First-principles data

Within DFT-r2SCAN, cubic ordered Mg₀.₅Zn₀.₅Ga₃ (space group Fm3̄m, cubic) is found to have an average volume per atom of 17 Å3/atom. Within DFT-HSE06, tetragonal ThNF (space group P4/nmm, tetragonal) is found to have a decomposition energy (negative if stable) of -129 meV per atom. tetragonal Hf₂RuPdSn₂ (space group P4̄m2, tetragonal) was studied in DFT-r2SCAN, where its heat of formation equals -0.6 eV atom⁻¹. monoclinic AsSI (space group P2₁/c, monoclinic) was studied in r²SCAN+rVV10, where its m_h* along the heaviest direction equals 5.13 mₑ, its VB1–VB2 splitting at the VBM equals 0.46 eV, its closest approach in energy of the next band to the lowest conduction band in the vicinity of the CBM equals 0.09 eV, its minimum splitting between the top two valence bands near the VBM equals 0.00 eV and its heavier-carrier mean m* equals 1.80 mₑ. In experiments on Sn2(BF4)F3 (P21/c), the volume is 16.80 Å³/atom (diffraction). Within rev-vdW-DF2, trigonal Sn₂(BF₄)F₃ (space group P31m, trigonal) is found to have an average volume per atom of 16 Å3/atom. Within DFT-r2SCAN, SrCaAl4Se8 (space group P422) is found to have a theoretical E_P at the smallest direct gap of 0.00 eV. Within DFT-r2SCAN, hexagonal SrGaAl (space group P6₃/mmc, hexagonal) is found to have a magnetic moment per atom of 0.0 μ_B/atom. Within DFT-r2SCAN, rhombohedral Li₂PdAg₂ (space group R3̄m, rhombohedral) is found to have a ρ of 7.24 g cm⁻³ and a decomposition energy (negative if stable) of 34 meV per atom.